CuNiYZn (R3m, no. 160), uniaxial strain ε = -2% along [11-20]; r²SCAN; average DOS within approximately ±0.2 eV of the Fermi level 0.542 states/eV per atom; average Fermi velocity 5.435 10⁵ m/s; total energy per atom referenced to zero strain 2.567 meV/atom; uniaxial stress (+ tensile, − compressive) -2.528 GPa
Ir5MoNbRu (Pmm2, no. 25); PET-OMAD-S (machine-learned potential); ΔEf -0.41 eV/atom
YCoGe (P63/mmc); GGA-PBEsol; mass per unit volume 7.008 g/cm3; mean NN distance 2.579 angstrom; lattice parameter a 4.129 angstrom; lattice parameter c 7.078 angstrom; average Y-site bond length (14 nearest neighbors) 3.050 angstrom
B6NbW2 (R-3m, no. 166); LAK; average DOS within approximately ±0.2 eV of the Fermi level 0.303 states/eV per atom
Mg5SSeTe3 (R3m, no. 160), uniaxial strain ε = -2.4% along [1-100]; r²SCAN; volume 29.5 Å^3/atom
C4H16Cl4FeN2 (P21/c, no. 14); rVV10; maximum atom-resolved spin moment 3.364 μB
Cu3Se2 (R32), on the lattice of Pd3Se2; SevenNet-l3i5 (machine-learned potential); bulk modulus B0 30 GPa
scheelite-type calcium molybdenum oxide, at 4 GPa; HSE; volume 12.6 Å^3/atom; vs expt.: CaMoO4 (I41/a) at ambient pressure: volume = 12.99 Å³/atom (298 K, diffraction)
MgPb3TeS2Se (P1); r²SCAN; volume 27.8 Å^3/atom
Al4CdIr4Rh4Zn3 (P-43m, no. 215), at the lattice parameters of Mg3CdIr4Rh4Al4; GGA-PBEsol (remark: doubtful); average DOS within approximately ±0.4 eV of the Fermi level 0.353 states/eV per atom
Al2AsBiH2Rb2 (Pm, no. 6); LDA; computed band-gap energy 1.08 eV
Ca2Rh3Zn (R-3m), +1% uniaxial strain along [0001]; r²SCAN; lattice parameter a 5.426 angstrom; lattice parameter c 12.56 angstrom; mass per unit volume 7.064 g/cm3; mean NN distance 2.761 angstrom; shortest Zn nearest-neighbour distance 2.615 angstrom; maximum distance from Zn to its first-shell neighbors 2.615 angstrom
MnNiSi (P63/mmc, no. 194); HISS; average DOS within approximately ±0.2 eV of the Fermi level 0.241 states/eV per atom; spin polarisation of the electronic states near the Fermi level -3.79 %; maximum atom-resolved spin moment 4.173 μB
Ir7Ni3 (C2/m, no. 12), under biaxial strain of +1.5% in the (001) plane; GGA-PBEsol; average DOS within approximately ±0.2 eV of the Fermi level 1.590 states/eV per atom; spin polarisation of the electronic states near the Fermi level 1.99 %; maximum atom-resolved spin moment 0.289 μB; total energy per atom referenced to zero strain 10.10 meV/atom; average in-plane stress (tensile positive) 8.336 GPa
NiRh4 (R-3m, no. 166); BEEF-vdW; average DOS within approximately ±0.2 eV of the Fermi level 1.447 states/eV per atom; spin polarisation of the electronic states near the Fermi level -13.11 %; maximum atom-resolved spin moment 0.530 μB
BaMoSe3 (P63/mmc, no. 194); optPBE-vdW; total magnetic moment per atom 0.26 μB per atom
C9H8BrNS (P-1, no. 2); HSE06+D3 (remark: doubtful: the cell's symmetry or starting geometry may have kept it from a lower structure); lattice parameter a 7.497 angstrom; unit-cell parameter b 7.947 angstrom; lattice parameter c 9.593 angstrom; mass per unit volume 1.710 g/cm3
Co6FeSb (P4/mmm, no. 123); GGA-PBEsol; volume 11.4 Å^3/atom
FeRuZn6 (Cmcm, no. 63), shear strain of +0.75% between the [010] and [001] directions; HSE; average DOS within approximately ±0.4 eV of the Fermi level 0.159 states/eV per atom; maximum atom-resolved spin moment 2.761 μB
cubic O3SrTa, under biaxial strain of +3% in the (110) plane; PET-MAD-S 1.6 (machine-learned potential); volume 13.5 Å^3/atom
TaAs2 (C2/m); MS-B86bl; ΔEf -0.51 eV/atom
NNbTi (P4/nmm, no. 129); RPA@r2SCAN; ΔEf -0.87 eV/atom
C4Cl3CoO4Pb (R3); HSE06+D3(BJ); computed band-gap energy 3.47 eV
As2La2MnS2Zn (P-4m2, no. 115); TPSS; maximum atom-resolved spin moment 3.800 μB
CoCr4IrSi2 (P-4m2, no. 115); SevenNet-l3i5 (machine-learned potential); bulk modulus B0 261 GPa
As2Cd2PPb2Sb (P1, no. 1); GGA-PBEsol; volume 30.1 Å^3/atom
Mn3Pt7 (C2/m, no. 12), uniaxial strain ε = -1% along [010]; r²SCAN; average DOS within approximately ±0.2 eV of the Fermi level 0.711 states/eV per atom; spin polarisation of the electronic states near the Fermi level 13.71 %; maximum atom-resolved spin moment 4.086 μB; total energy per atom referenced to zero strain 0.765 meV/atom; uniaxial stress (+ tensile, − compressive) -1.465 GPa
BiLa4S7 (P-4m2, no. 115); r²SCAN; ΔEf -2.00 eV/atom
RuTa6W5 (Immm, no. 71); PBEsol+DMFT; highest long-lived on-site d-electron moment in the paramagnetic (PM) phase 0.020 μB; instantaneous d-shell moment (maximum over sites) 1.516 μB; quasiparticle mass renormalisation 1.010
Al5CoRh2W2 (P1, no. 1), Cm ordered phase; optPBE-vdW; average DOS within approximately ±0.4 eV of the Fermi level 0.447 states/eV per atom
CNNaO (R3m, no. 160), under biaxial strain of +1.2% in the (0001) plane; TASK; CBM effective mass 0.66 mₑ
AsBa2CaN (P4/mmm, no. 123), at the lattice parameters of Sr2CaNAs; GGA-PBEsol; average DOS within approximately ±0.2 eV of the Fermi level 0.266 states/eV per atom